At the PBEsol level, Ni₂ZrSi₂ (space group I4/mmm, tetragonal) shows a cell parameter a of 3.733 Å, a unit cell dimension c of 9.634 Å, a density of 6.551 g/cm3 and an average nearest-neighbor distance of 2.374 Å. Experimentally, Ni2ZrSi2 (I4/mmm) has a = 3.75, c = 9.68 Å (diffraction).

At the PBEsol level, AlNb₂C MAX phase (space group P6₃/mmc, hexagonal) (pressurized to 4 GPa) shows a cell parameter a of 3.070 Å, a unit cell dimension c of 13.75 Å, a density of 6.654 g/cm3, an average nearest-neighbor distance of 2.327 Å, a shortest center-to-vertex distance in the C coordination polyhedron of 2.160 Å and a distance from C to its farthest first-shell neighbor of 2.160 Å. As measured, AlNb2C (P63/mmc) at ambient pressure has a = 3.107, c = 13.888 Å (X-ray diffraction) and a density of 6.44 g/cm³ (ceramic).

At the PBEsol level, ordered Cd₀.₅Zn₀.₅Se (space group R3m, rhombohedral) shows a cell parameter a of 4.134 Å, a unit cell dimension c of 20.45 Å, a density of 5.524 g/cm3 and an average nearest-neighbor distance of 2.491 Å.

According to r2SCAN, ZnSr₂N₂ (space group I4/mmm, tetragonal) has a cell parameter a of 3.858 Å, a unit cell dimension c of 12.81 Å, a density of 4.679 g/cm3 and an average nearest-neighbor distance of 2.116 Å. In experiments on it, a = 3.857, c = 12.935 Å (diffraction).

According to PBEsol, Al₂GaScN₄ (space group P4mm, tetragonal) has a cell parameter a of 2.998 Å, a unit cell dimension c of 8.358 Å, a density of 4.967 g/cm3 and an average nearest-neighbor distance of 2.014 Å.

At the PBEsol level, SnPb₂S₂Se (space group I4/mmm, tetragonal) ((001) in-plane biaxial strain of -0.75%) shows a cell parameter a of 4.147 Å, a unit cell dimension c of 17.77 Å, a density of 7.347 g/cm3, an average nearest-neighbor distance of 2.909 Å, a shortest center-to-vertex distance in the S coordination polyhedron of 2.883 Å and a distance from S to its farthest first-shell neighbor of 2.978 Å.

According to PBEsol, Pt2Al3 (space group P-3m1) (-0.5% uniaxial strain along [0001]) has a cell parameter a of 4.209 Å, a unit cell dimension c of 5.161 Å, a density of 9.880 g/cm3, an average nearest-neighbor distance of 2.508 Å, a shortest center-to-vertex distance in the Pt coordination polyhedron of 2.491 Å and a distance from Pt to its farthest first-shell neighbor of 2.962 Å. Experimentally, unstrained Pt2Al3 (Ni2Al3 type, P-3m1) has a = 4.207, c = 5.173 Å (powder XRD with LaB6 standard). Experimentally, unstrained Pt2Al3 (phase not stated) has a density of 9.862 g/cm³ (phase stable below 1794 K, X-ray).

According to PBEsol, fcc Pb (pressurized to 4 GPa) has a cell parameter a of 4.821 Å, a density of 12.28 g/cm3, an average nearest-neighbor distance of 3.409 Å, a shortest center-to-vertex distance in the Pb coordination polyhedron of 3.409 Å, a distance from Pb to its farthest first-shell neighbor of 3.409 Å and a ΔV/V0 of -6.767 %. In the lab, Pb (Fm-3m) at ambient pressure shows a = 4.95 Å (298 K, bulk) and a density of 11350 kg/m³ (293 K).

At the PBEsol level, NaHF₂ (space group R3̄m, rhombohedral) (pressurized to 6 GPa) shows a cell parameter a of 3.230 Å, a unit cell dimension c of 13.77 Å, a density of 2.483 g/cm3, an average nearest-neighbor distance of 1.398 Å, a shortest center-to-vertex distance in the Na coordination polyhedron of 2.198 Å and a distance from Na to its farthest first-shell neighbor of 2.198 Å. In experiments on NaHF2 (F5_1 type, R-3m) at ambient pressure, a = 3.5 Å. In experiments on NaHF2 (R-3m) at ambient pressure, the density is 2.14 g/cm³.

At the PBEsol level, powellite (MoCaO₄) shows a cell parameter a of 5.210 Å, a unit cell dimension c of 11.31 Å, a density of 4.329 g/cm3 and an average nearest-neighbor distance of 1.887 Å. In the lab, it shows a = 5.227, c = 11.434 Å (scheelite, 303 K, X-ray powder diffraction) and a density of 4.256 g/cm³ (scheelite, 298 K, X-ray diffraction).

At the PBEsol level, Na₂O (space group Fm3̄m, cubic) shows a cell parameter a of 5.540 Å, a density of 2.422 g/cm3, an average nearest-neighbor distance of 2.399 Å and an average distance between O and its 8 nearest neighbours of 2.399 Å. Experiment gives it a = 5.55 Å (fluorite, X-ray diffraction) and a density of 2.36 g/cm³.

According to PBEsol, B2 VRu (space group Pm-3m) has a cell parameter a of 2.971 Å, a density of 9.630 g/cm3 and an average nearest-neighbor distance of 2.573 Å. In the lab, it shows a = 3 Å (diffraction).

According to PBEsol, Be₂MgN₂ (space group P3̄m1, trigonal) (uniaxial [0001] strain of +1%) has a cell parameter a of 2.945 Å, a unit cell dimension c of 5.131 Å, a density of 3.030 g/cm3, an average nearest-neighbor distance of 1.857 Å, a shortest center-to-vertex distance in the Be coordination polyhedron of 1.767 Å and a distance from Be to its farthest first-shell neighbor of 1.808 Å. Experiment gives unstrained Be2MgN2 (P-3m1) a = 2.955, c = 5.088 Å (diffraction).

At the PBEsol level, beta-SrCN₂ shows a cell parameter a of 3.946 Å, a unit cell dimension c of 15.07 Å, a density of 3.130 g/cm3, an average nearest-neighbor distance of 1.580 Å, a shortest center-to-vertex distance in the Sr coordination polyhedron of 2.610 Å and a distance from Sr to its farthest first-shell neighbor of 2.610 Å. Experimentally, it has a = 3.973, c = 15.028 Å (293 K, diffraction).

According to PBEsol, cubic LaH₂ (pressurized to 5 GPa) has a cell parameter a of 5.473 Å, a density of 5.711 g/cm3, an average nearest-neighbor distance of 2.370 Å, a shortest center-to-vertex distance in the H coordination polyhedron of 2.370 Å, a distance from H to its farthest first-shell neighbor of 2.370 Å and a ΔV/V0 of -6.428 %. As measured, LaH2 (cubic, Fm-3m) at ambient pressure has a = 5.663 Å (0 K). As measured, LaH2 (fcc, Fm-3m) at ambient pressure has a density of 5.14 g/cm³.

At the PBEsol level, rock-salt SrS shows a cell parameter a of 5.976 Å, a density of 3.724 g/cm3, an average nearest-neighbor distance of 2.988 Å, a shortest center-to-vertex distance in the S coordination polyhedron of 2.988 Å and a distance from S to its farthest first-shell neighbor of 2.988 Å. As measured, it has a = 6.02 Å and a density of 3.7 g/cm³ (cubic, 288 K).

At the PBEsol level, bcc Li (pressurized to 1 GPa) shows a cell parameter a of 3.352 Å, a density of 0.612 g/cm3, an average nearest-neighbor distance of 2.903 Å, a shortest center-to-vertex distance in the Li coordination polyhedron of 2.903 Å, a distance from Li to its farthest first-shell neighbor of 2.903 Å and a ΔV/V0 of -6.383 %. In the lab, Li (bc cubic, Im-3m) at ambient pressure shows a density of 0.534 g/cm³ (293 K). In the lab, Li (bcc, Im-3m) at ambient pressure shows a = 3.51 Å (298 K).

According to PBEsol, CdTe (pressurized to 2 GPa) has a cell parameter a of 6.399 Å, a density of 6.085 g/cm3, an average nearest-neighbor distance of 2.771 Å, a shortest center-to-vertex distance in the Cd coordination polyhedron of 2.771 Å, a distance from Cd to its farthest first-shell neighbor of 2.771 Å and a ΔV/V0 of -4.261 %. Experimentally, CdTe (F-43m) at ambient pressure has a = 6.481 Å. Experimentally, CdTe (zincblende, F-43m) at ambient pressure has a density of 5.87 g/cm³.

At the PBEsol level, antifluorite K₂O (space group Fm3̄m, cubic) shows a cell parameter a of 6.347 Å, a density of 2.447 g/cm3, an average nearest-neighbor distance of 2.748 Å and an average distance between K and its 4 nearest neighbours of 2.748 Å. Measurements on it find a = 6.449 Å (antifluorite) and a density of 2.35 g/cm³.

According to PBEsol, NbP (space group I4₁md, tetragonal) has a cell parameter a of 3.319 Å, a unit cell dimension c of 11.29 Å, a density of 6.617 g/cm3 and an average nearest-neighbor distance of 2.518 Å. Experiment gives NbP (I41md) a = 3.334, c = 11.378 Å (β, NbAs type) and a density of 6.5 g/cm³ (tetragonal, 298 K).

According to r2SCAN, β-Li₃Sb has a cell parameter a of 6.532 Å, a density of 3.398 g/cm3, an average nearest-neighbor distance of 2.828 Å, a shortest center-to-vertex distance in the Li coordination polyhedron of 2.828 Å and a distance from Li to its farthest first-shell neighbor of 2.828 Å. In experiments on Li3Sb (Fm-3m), a = 6.572 Å (powder) and the density is 3.29 g/cm³ (β).

At the PBEsol level, wurtzite ZnS (space group P63mc) (at 5 GPa) shows a cell parameter a of 3.711 Å, a unit cell dimension c of 6.104 Å, a density of 4.446 g/cm3, an average nearest-neighbor distance of 2.278 Å, a shortest center-to-vertex distance in the S coordination polyhedron of 2.278 Å and a distance from S to its farthest first-shell neighbor of 2.279 Å. As measured, ZnS (wurtzite 2H, P63mc) at ambient pressure has a density of 4.09 g/cm³ (X-ray density). As measured, ZnS (wurtzite, P63mc) at ambient pressure has a = 3.811, c = 6.234 Å (300 K).

According to PBEsol, zinc-blende AlP (space group F-43m) (+1% uniaxial strain along [111]) has a cell parameter a of 5.487 Å, a density of 2.331 g/cm3, an average nearest-neighbor distance of 2.373 Å, a shortest center-to-vertex distance in the Al coordination polyhedron of 2.373 Å, a distance from Al to its farthest first-shell neighbor of 2.383 Å and a mean strain normal to the load axis of -0.218 %. Experimentally, unstrained AlP (cubic, F-43m) has a density of 2.4 g/cm³ (300 K). Experimentally, unstrained AlP (zincblende (B3), F-43m) has a = 5.43 Å.

At the PBEsol level, Ir (pressurized to 7.5 GPa) shows a cell parameter a of 3.807 Å, a density of 23.15 g/cm3, an average nearest-neighbor distance of 2.692 Å, a shortest center-to-vertex distance in the Ir coordination polyhedron of 2.692 Å, a distance from Ir to its farthest first-shell neighbor of 2.692 Å and a ΔV/V0 of -1.831 %. In experiments on Ir (Fm-3m) at ambient pressure, the density is 22.41 g/cm³ (specific gravity relative to water at 4 C). In experiments on Ir (fcc, Fm-3m) at ambient pressure, a = 3.83 Å (298 K).

According to PBEsol, 2H-GaCuO₂ (space group P6₃/mmc, hexagonal) has a cell parameter a of 2.974 Å, a unit cell dimension c of 11.43 Å, a density of 6.271 g/cm3 and an average nearest-neighbor distance of 1.882 Å. In experiments on GaCuO2 (R-3m), the density is 6.034 g/cm³ (X-ray).

According to PBEsol, MgHgS2 (space group P-4m2) (+2% biaxial strain in the (001) plane) has a cell parameter a of 4.194 Å, a unit cell dimension c of 5.468 Å, a density of 4.990 g/cm3, an average nearest-neighbor distance of 2.480 Å, a shortest center-to-vertex distance in the S coordination polyhedron of 2.456 Å and a distance from S to its farthest first-shell neighbor of 2.552 Å.

According to r2SCAN, tetragonal PtS (pressurized to 4 GPa) has a cell parameter a of 3.449 Å, a unit cell dimension c of 6.108 Å, a density of 10.38 g/cm3, an average nearest-neighbor distance of 2.303 Å, a shortest center-to-vertex distance in the Pt coordination polyhedron of 2.303 Å and a distance from Pt to its farthest first-shell neighbor of 2.303 Å. Experimentally, PtS (P42/mmc) at ambient pressure has a = 3.47, c = 6.11 Å (X-ray powder diffraction). Experimentally, PtS (tetragonal, P42/mmc) at ambient pressure has a density of 10.25 g/cm³ (298 K).

At the PBEsol level, SnGeSSe (space group R3m) (-1.5% biaxial strain in the (0001) plane) shows a cell parameter a of 3.919 Å, a unit cell dimension c of 20.27 Å, a density of 5.586 g/cm3, an average nearest-neighbor distance of 2.705 Å, a shortest center-to-vertex distance in the Sn coordination polyhedron of 2.733 Å and a distance from Sn to its farthest first-shell neighbor of 3.079 Å.

According to PBEsol, rock-salt LaTe (space group Fm3̄m, cubic) ((111) in-plane biaxial strain of -1.5%) has a cell parameter a of 6.379 Å, a density of 6.825 g/cm3, an average nearest-neighbor distance of 3.190 Å, a shortest center-to-vertex distance in the La coordination polyhedron of 3.190 Å, a distance from La to its farthest first-shell neighbor of 3.190 Å and a lattice strain perpendicular to the (111) planes of 2.410 %. Experimentally, unstrained LaTe (NaCl type, Fm-3m) has a = 6.429 Å. Experimentally, unstrained LaTe (cubic, Fm-3m) has a density of 6.68 g/cm³ (theoretical density).

According to PBEsol, B2 WMo (space group Pm-3m) has a cell parameter a of 3.142 Å, a density of 14.98 g/cm3 and an average nearest-neighbor distance of 2.721 Å.

At the PBEsol level, wurtzite AlN (space group P63mc) shows a cell parameter a of 3.115 Å, a unit cell dimension c of 4.989 Å, a density of 3.248 g/cm3, an average nearest-neighbor distance of 1.893 Å, a shortest center-to-vertex distance in the N coordination polyhedron of 1.893 Å and a distance from N to its farthest first-shell neighbor of 1.905 Å. Measurements on it find a = 3.11, c = 4.98 Å (wurtzite, 298 K, ultrafine powder, X-ray diffraction) and a density of 3.26 g/cm³ (2H).

At the PBEsol level, beta-LiAl (space group Fd-3m) (at 20 GPa) shows a cell parameter a of 5.817 Å, a density of 2.289 g/cm3, an average nearest-neighbor distance of 2.519 Å, a shortest center-to-vertex distance in the Al coordination polyhedron of 2.519 Å, a distance from Al to its farthest first-shell neighbor of 2.519 Å and a ΔV/V0 of -22.00 %. In the lab, LiAl (δ, cubic, Fd-3m) at ambient pressure shows a density of 1.725 g/cm³. In the lab, LiAl (δ, cubic, Fd-3m) at ambient pressure shows a = 6.37 Å.